First-principles data

* W3MoS5TeSe2 in Pm: HSEsol calculated E_gap 1.35 eV
* aluminium (Al), (001) thin film, ≈10 Å thick, Al → Ag substitution at the outermost Al sites: rSCAN calculated E_gap 0.00 eV
* cobalt metal (Co), (0001) thin film, ≈14 Å thick, Co → Rh substitution at the outermost Co sites: WC calculated E_gap 0.00 eV
* TaWO4, (100) film, about 10 Å thick ({110} on the underlying tetragonal axes), with S for the outermost O: PBE calculated E_gap 0.00 eV
* tantalum(III) nitride (TaN), (11-20) thin film, ~7 Å thick: HSEsol calculated E_gap 0.00 eV
* FeCoPtNi in Pmm2, (110) surface, 6.3 Å film: PBEsol calculated E_gap 0.00 eV
* rock-salt TiC in Fm-3m, (001) surface, 10.7 Å film: LDA calculated E_gap 0.00 eV
* ordered W0.5Mo0.5Si2, (100) thin film, t_film ≈ 8 Å, surface ∥ parent {001}_tet, Ge replacing the outermost Si: PW91 calculated E_gap 0.00 eV
* InBiTaSbO8 in Cm: PBEsol calculated E_gap 2.09 eV
* elemental tin (Sn) in P6_3/mmc, (0001) surface plane, 7.7-Å-thick slab passivated with hydrogen: rVV10 (remark: doubtful: the gap is so narrow that the bands may be crossed or inverted) calculated E_gap 0.07 eV; vs experiment: bulk Sn (Fd-3m): band gap 0 eV (at an unstated temperature)
* Co5Os in R32: PBEsol calculated E_gap 0.00 eV
* Ca8Bi4SO in Cmmm: HSE06+D3(BJ) calculated E_gap 1.43 eV
* zinc silicon nitride (ZnSiN2) in P3m1, (11-20) surface plane, t_film = 6.1 Å: PBE0@PBE calculated E_gap 3.40 eV
* Ruddlesden-Popper Ba2SnO4 in I4/mmm: r2SCAN+D3(BJ) calculated E_gap 3.50 eV
* Ta2NbC3 in P-3m1, (10-10) surface, 8.2 Å film: PBEsol calculated E_gap 0.00 eV
* Cu3Au-type AuAg3(111), t_film = 7.2 Å: PBE+D4 calculated E_gap 0.00 eV
* CoNi4Si5 in Cmmm: SCAN calculated E_gap 0.00 eV
* TlGaPAs(11-20) in R3m, t_film = 6.2 Å: HSE06 calculated E_gap 0.95 eV
* Si2CN4(100) in Aea2, t_film = 5.5 Å: PBEsol calculated E_gap 3.57 eV
* BN in P-6m2, sheet, 1 layer: LDA calculated E_gap 4.60 eV; vs experiment: BN (P-6m2): optical gap 5.83 eV (film, 1 layer, UV-vis absorption)
* TiWO5(100) in Pmn2_1, t_film = 7.6 Å: HSEsol calculated E_gap 3.53 eV
* rocksalt lead sulphide(001), t_film = 11.8 Å: HSE06 calculated E_gap 1.74 eV; vs experiment: bulk PbS (Fm-3m): band gap 0.4 eV (298 K)
* In2AlN3 in Cmc2_1: HSE06@PBE calculated E_gap 2.00 eV
* GaAlO3(0001) in R-3, t_film = 13.3 Å: PBEsol calculated E_gap 3.75 eV; vs experiment: GaAlO3 (alloy, R-3c): band gap 6.45 eV (film, XPS energy-loss onset)